At the r2SCAN+rVV10 level, CoCu2Al4 [C2/m] shows a cell volume per atom of 13.1 Å3/atom.

At the SCAN+rVV10 level, Pd1 Pt1 [Pmmn] shows a cell volume per atom of 14.6 Å3/atom.

According to SCAN, Co2 Ga1 Ni1 [P4/mmm] has a cell volume per atom of 11.3 Å3/atom.

According to PET-MAD-S 1.6 (machine-learned potential), Pb1 Sc2 [P4/nmm] has a cell volume per atom of 24.5 Å3/atom.

At the MACE-MPA-0 (machine-learned potential) level, Bi2 Eu2 O1 Yb2 [I4/mmm] shows a cell volume per atom of 28.0 Å3/atom.

At the r2SCAN meta-GGA level, C2 N5 Nb6 Ti1 [Imm2] shows a cell volume per atom of 10.7 Å3/atom.

According to optPBE-vdW, Ge1 Ni1 Ti1 [P-62m] (+1.6% biaxial strain in the (10-10) plane) has a cell volume per atom of 14.4 Å3/atom.

According to r2SCAN meta-GGA, As2 Ge1 Ti4 Zr2 [Amm2] (+2% biaxial strain in the (001) plane) has a cell volume per atom of 18.2 Å3/atom.

According to HSE06 hybrid DFT, Mg2 Pb2 S1 Se3 [P4mm] (+1.5% biaxial strain in the (110) plane) has a cell volume per atom of 25.4 Å3/atom.

According to EAM (force field), Au5 Mo1 [P2/m] has a cell volume per atom of 17.1 Å3/atom.

According to r2SCAN meta-GGA, VHf2TaSi4 [Pmmm] has a cell volume per atom of 15.7 Å3/atom.

According to HSE06 hybrid DFT, Nb4 Zn3 [P6/mmm] has a cell volume per atom of 16.1 Å3/atom.

Measurements on unstrained Ag2 Ge1 S3 (Cmc21) find a volume of 22.06 Å³/atom (diffraction). At the r2SCAN meta-GGA level, Ag2 Ge1 S3 [Cc] (-3% biaxial strain in the (001) plane) shows a cell volume per atom of 21.5 Å3/atom.

At the DFT (PBEsol) level, Au1 Cu1 Ir4 Zn6 [C2/m] (Immm order) shows a cell volume per atom of 13.5 Å3/atom.

Experiment gives In2Si2O7 (C2/m) at ambient pressure a volume of 11.89 Å³/atom (300 K, diffraction). At the PET-OMat-S (machine-learned potential) level, pyrochlore-type indium pyrosilicate (at 5 GPa) shows a cell volume per atom of 9.7 Å3/atom.

At the PET-OMAD-S (machine-learned potential) level, stannite-type Cu2CdGeTe4 (-1.2% biaxial strain in the (001) plane) shows a cell volume per atom of 27.9 Å3/atom.

At the SevenNet-l3i5 (machine-learned potential) level, ordered Cd0.25Hg0.75S [R3m] shows a cell volume per atom of 26.9 Å3/atom.

At the PET-MAD-S 1.6 (machine-learned potential) level, Al1 Cd4 Hf5 [P4/mmm] (+1% biaxial strain in the (001) plane) shows a cell volume per atom of 20.3 Å3/atom.

At the rVV10 level, C14H4O12 [P-1] shows a cell volume per atom of 10.1 Å3/atom.

According to DFT-LDA, Ag5 Si1 [P-62m] has a cell volume per atom of 15.9 Å3/atom.

According to DFT (PBEsol), Y2Pt4ZnGa3 [P-4m2] has a cell volume per atom of 17.9 Å3/atom.

Experimentally, BaFCl (P4/nmm) has a volume of 23.25 Å³/atom (diffraction). According to PBEsol+D3, matlockite-type BaFCl [P4/nmm] has a cell volume per atom of 22.5 Å3/atom.

At the PET-MAD-S 1.6 (machine-learned potential) level, As1 Ba2 Cd2 F2 Sb1 [P4mm] shows a cell volume per atom of 24.7 Å3/atom.

At the EAM (force field) level, Fe4Pd3 [I4/mmm] shows a cell volume per atom of 13.1 Å3/atom.

According to HSE06+D3, C7H5AtO2 [P21] has a cell volume per atom of 12.3 Å3/atom.

At the HSE06+D3 level, C16H10ZnN4O2 [P-1] (at 2 GPa) shows a cell volume per atom of 9.1 Å3/atom.

At the DFT (PBEsol) level, Ir5 Pd1 [P-3m1] shows a cell volume per atom of 14.1 Å3/atom.

Experimentally, P (Cmce) at ambient pressure has a volume of 19.03 Å³/atom (293 K, diffraction). According to DFT-LDA, simple cubic elemental phosphorus (at 10 GPa) has a cell volume per atom of 13.1 Å3/atom.

According to HISS, Ba2 In1 Li6 [P-3m1] (+1.5% uniaxial strain along [0001]) has a cell volume per atom of 29.8 Å3/atom.

According to r2SCAN+D3(BJ), C10H12As2O8S2 [P-1] has a cell volume per atom of 10.5 Å3/atom.

According to DFT (PBEsol), Co1 Sn4 [Ccce] has a cell volume per atom of 21.6 Å3/atom.

According to HSE06+D3, Bi3 S2 Sb1 Te4 [R3m] has a cell volume per atom of 31.0 Å3/atom.